First-principles data

Q: What does PBE+D3(BJ) give for the point defect V$_\text{Ga}^{0}$ (site 1 of 2) in γ-GaSe (R3m, #160) (64-atom supercell at +2% (0001) epitaxial strain)?
A: The calculated largest spacing between adjacent energy levels near the Fermi level is 0.454 eV and the calculated energy gap between occupied and unoccupied states is 0.000 eV.
Experimentally, undoped GaSe (R3m) has a band gap of 2.1 eV (Photoluminescence).